First-principles data

| compound | symmetry | case | method | result | measured |
|---|---|---|---|---|---|
| ordered Ga1.5Al0.5NP | Cmm2, no. 35 | - | HISS | calculated band-gap energy 0.85 eV | - |
| scandium vanadate | P2/c, no. 13 | -2.4% strain applied along the [010] axis | DFT-r2SCAN | lattice parameter along the a axis 4.771 Å; b-axis lattice constant 5.123 Å; c-axis lattice parameter 4.981 Å; calculated density 4.400 g/cc; mean distance to the closest neighbouring atom 1.828 Å; minimum first-shell distance around Sc 2.118 Å | unstrained ScVO4 (I41/amd): density 3600 kg/m³ |
| Zr8CuRuRh2 | I4/mmm, no. 139 | - | DFT-r2SCAN | lattice parameter along the a axis 4.651 Å; c-axis lattice parameter 21.34 Å; calculated density 7.916 g/cc; mean distance to the closest neighbouring atom 2.843 Å | - |
| 6H-cadmium iodide | P3m1, no. 156 | - | DD-r2SCANH | calculated direct gap E_g,dir 4.160 eV | CdI2 (P63mc): smallest direct gap 3.8 eV (at an unstated temperature, by optical reflectivity, on a single crystal) |
| Fr2PbCl4 | I4/mmm | - | rMS-RPBEl | harmonic mean of the directional hole effective masses 0.450 m0 | - |
| Tl2FBr | R-3m | on the lattice of Cs2FBr | evGW@r2SCAN | calculated direct gap E_g,dir 5.172 eV | - |
| Pd3Se2 | R32 | - | DFT-PBEsol | lowest optical phonon frequency at Γ (imaginary shown as negative) 121.3 cm-1 | - |
| MgZrGa2 | P4/mmm | - | DFT-r2SCAN | density of states within about 0.2 eV of the Fermi energy 0.283 states/eV per atom; avg. Fermi velocity v_F 7.568 10⁵ m/s; direction-averaged Drude plasma frequency 5.522 eV; Drude ħω_p (ab-plane component) 5.323 eV; free-carrier plasma energy in the c direction 5.899 eV; direction-averaged resistivity scaling figure of merit (ρ_0λ) 14.90 10⁻¹⁶ Ω m² | - |
| ordered Mg0.2Zn0.8S | I-4m2, no. 119 | - | DFT-r2SCAN | average electron effective mass 0.21 m0 | - |
| BeHg2Se3 | Cmc21, no. 36 | - | DFT-HSE06 | formation energy from the elements -0.50 eV atom⁻¹ | - |
| BaCdGa3 | I-4m2 | - | DFT-PBEsol | bulk modulus B_0 51 GPa | - |
| ordered ZnSnSe1.5Te0.5 | Cm, no. 8 | - | DFT-PBEsol | average volume per atom 26.2 Å³ per atom | - |